Simulation summary

formula, symmetry, system, observed, functional, remark, result
Fe3 O4 Sr1, R-3c, -, -, r2SCAN meta-GGA, -, net magnetic moment μ 0.00 μ_B/atom
Bi2 Ge1 Te4, R-3m, under biaxial strain of -3% in the (0001) plane, "unstrained Bi2 Ge1 Te4 (R-3m): highest zone-centre phonon 152 cm⁻¹ (single crystal, 300 K, Raman scattering)", optB88-vdW, without LO-TO splitting, highest Γ-point phonon frequency 156 cm⁻¹
Hf1 O6 Pb2 Ti1, Pmm2, -, -, r2SCAN meta-GGA, -, formation energy from the elements -2.64 eV atom⁻¹
Ir2 Ni1 Pt1 Si4, Pm, under biaxial strain of -1.2% in the (100) plane, -, DFT (PBEsol), -, lattice parameter a 5.362 angstrom; b-axis lattice constant 3.456 angstrom; unit-cell parameter c 5.910 angstrom; ρ 11.38 g/cm^3; mean nearest-neighbour distance 2.366 angstrom; shortest Pt nearest-neighbour distance 2.380 angstrom
Ge1 Si3 Sn4, Pm, -, -, r2SCAN meta-GGA, -, N(E) within ~0.2 eV of EF 0.057 states/eV per atom
Co1 Fe2 Ni2 Pt3, Pmmm, -, -, DFT (PBEsol), -, formation energy from the elements -0.17 eV atom⁻¹
Ba3 O9 Sn2 Zr1, P4/mmm, -, -, r2SCAN meta-GGA, -, atomic volume 14.4 Å^3/atom
Ge1 Hf1 O8 Ti1 Zr1, I-4, "+2.4% equibiaxial strain in (001), other strain components zero", -, DFT (PBEsol), -, effective mass of electrons 2.62 mₑ